First-principles data

PET-MAD-S 1.6 (machine-learned potential) predicts that Ra2AuInO4 (P4/mmm) (remark: without LO-TO splitting) has a highest-frequency Γ mode without LO–TO splitting of 583 cm⁻¹.

PBEsol gives CoZnSi (P21/m) (lattice fixed to that of CoAlSi) (remark: without LO-TO splitting) a highest-frequency Γ mode without LO–TO splitting of 446 cm⁻¹.

HSE06 predicts that Ag2ZnSn (Cmmm) (remark: doubtful: it relaxed to a cell whose proportions differ from the given one's by over 8%; without LO-TO splitting) has a highest-frequency Γ mode without LO–TO splitting of 160 cm⁻¹.

PBEsol gives ScBiO4 (P2/c) (remark: without LO-TO splitting) a highest-frequency Γ mode without LO–TO splitting of 649 cm⁻¹.

PBEsol gives In2Al5P3As4 (R3m) (remark: without LO-TO splitting) a highest-frequency Γ mode without LO–TO splitting of 446 cm⁻¹.

r2SCAN predicts that CdPbO3 (R-3) (remark: without LO-TO splitting) has a highest-frequency Γ mode without LO–TO splitting of 547 cm⁻¹.

PBEsol gives TaNiCu2 (P4mm) (remark: without LO-TO splitting) a highest-frequency Γ mode without LO–TO splitting of 255 cm⁻¹.

HSE06 predicts that W2Mo (Cmmm) (remark: without LO-TO splitting) has a highest-frequency Γ mode without LO–TO splitting of 261 cm⁻¹.

r2SCAN predicts that MgHg6Se5Te2 (R3m) (remark: without LO-TO splitting) has a highest-frequency Γ mode without LO–TO splitting of 304 cm⁻¹.

r2SCAN predicts that AgIn3Sb2Te2 (P-4m2) ((001) in-plane biaxial strain of +1%) (remark: without LO-TO splitting) has a highest-frequency Γ mode without LO–TO splitting of 177 cm⁻¹.

MACE-MPA-0 (machine-learned potential) gives V3Al (P4/mmm) (remark: without LO-TO splitting) a highest-frequency Γ mode without LO–TO splitting of 285 cm⁻¹.

SevenNet-0 (machine-learned potential) predicts that ordered Pt3In0.5Al0.5 (P4/mmm) (remark: without LO-TO splitting) has a highest-frequency Γ mode without LO–TO splitting of 191 cm⁻¹.

PBEsol gives ordered Mg0.5Zn0.5O (Cmmm) (at p = 3 GPa) (remark: without LO-TO splitting) a highest-frequency Γ mode without LO–TO splitting of 619 cm⁻¹.

r2SCAN gives ordered ZnSn0.75Ge0.25N2 (P1) (remark: without LO-TO splitting) a highest-frequency Γ mode without LO–TO splitting of 707 cm⁻¹.

HSE06 gives ordered Mg0.5Zn0.5Se (Pmn21) (lattice fixed to that of MgCdSe2) (remark: without LO-TO splitting) a highest-frequency Γ mode without LO–TO splitting of 262 cm⁻¹.

PBEsol gives wurtzite zinc monoxide (P63mc) (+4.5% shear, axes [1-100] and [11-20]) (remark: without LO-TO splitting) a highest-frequency Γ mode without LO–TO splitting of 530 cm⁻¹. Measurements on ZnO (P63mc) find a highest zone-centre phonon of 552 cm⁻¹ (the silent B1 mode, at 10 K, by inelastic neutron scattering, on a single crystal).

PBEsol predicts that SrAl2Te2Se2 (Pnc2) (remark: without LO-TO splitting) has a highest-frequency Γ mode without LO–TO splitting of 400 cm⁻¹.

PET-OMat-S (machine-learned potential) predicts that ScTiN (P-6m2) (lattice fixed to that of ScZrN) (remark: without LO-TO splitting) has a highest-frequency Γ mode without LO–TO splitting of 548 cm⁻¹.

rVV10 gives ZrTe (zirconium monotelluride) (P4/nmm) (under biaxial strain of +2.4% in the (001) plane, other dimensions fixed) (remark: without LO-TO splitting) a highest-frequency Γ mode without LO–TO splitting of 184 cm⁻¹.

PBEsol predicts that MoN (molybdenum mononitride) (P63/mmc) ((10-10) in-plane biaxial strain of +1.2%) (remark: without LO-TO splitting) has a highest-frequency Γ mode without LO–TO splitting of 587 cm⁻¹.

PBEsol predicts that Mn3Si (trimanganese silicide) (Fm-3m) (-3.6% strain applied along the [001] axis) (remark: doubtful; without LO-TO splitting) has a highest-frequency Γ mode without LO–TO splitting of 376 cm⁻¹.

r2SCAN predicts that Ni2Sn3 (P63/mmc) (remark: without LO-TO splitting) has a highest-frequency Γ mode without LO–TO splitting of 215 cm⁻¹.

PBEsol+D3(BJ) gives HgTe (P42/mnm) (+1.5% biaxial strain in the (001) plane) (remark: without LO-TO splitting) a highest-frequency Γ mode without LO–TO splitting of 147 cm⁻¹. As measured, HgTe (zinc blende, F-43m) has a highest zone-centre phonon of 116 cm⁻¹ (film, 1.5 K, resonant Raman scattering).

PET-OMAD-S (machine-learned potential) predicts that In4Ga3P7 (R3m) (remark: without LO-TO splitting) has a highest-frequency Γ mode without LO–TO splitting of 361 cm⁻¹.

rVV10 gives Sn2TaSe4Te2 (C2/m) ((001) in-plane biaxial strain of +0.5%) (remark: without LO-TO splitting) a highest-frequency Γ mode without LO–TO splitting of 192 cm⁻¹.

rVV10 gives BeSe (beryllium selenide) (P4/nmm) (+1% strain applied along the [100] axis) (remark: without LO-TO splitting) a highest-frequency Γ mode without LO–TO splitting of 586 cm⁻¹. In experiments on BeSe (F-43m), the highest zone-centre phonon is 501 cm⁻¹ (film, Raman scattering).

PBEsol gives B2PSb (R3m) (remark: without LO-TO splitting) a highest-frequency Γ mode without LO–TO splitting of 767 cm⁻¹.

PBEsol predicts that TaAl2 (P6/mmm) (remark: without LO-TO splitting) has a highest-frequency Γ mode without LO–TO splitting of 381 cm⁻¹.

PBEsol predicts that anatase-type ZrO2 (I41/amd) (remark: without LO-TO splitting) has a highest-frequency Γ mode without LO–TO splitting of 618 cm⁻¹. In the lab, ZrO2 (monoclinic, P21/c) shows a highest zone-centre phonon of 753 cm⁻¹ (powder, Raman spectroscopy).

r2SCAN predicts that Fr2RhF5 (P4/mmm) ((001) in-plane biaxial strain of -1%) (remark: without LO-TO splitting) has a highest-frequency Γ mode without LO–TO splitting of 512 cm⁻¹.

MACE-MPA-0 (machine-learned potential) gives LiAgSO4 (I-4) (remark: without LO-TO splitting) a highest-frequency Γ mode without LO–TO splitting of 1010 cm⁻¹.

PBEsol predicts that Ba2IrCu (R3m) ((0001) in-plane biaxial strain of +0.75%) (remark: without LO-TO splitting) has a highest-frequency Γ mode without LO–TO splitting of 186 cm⁻¹.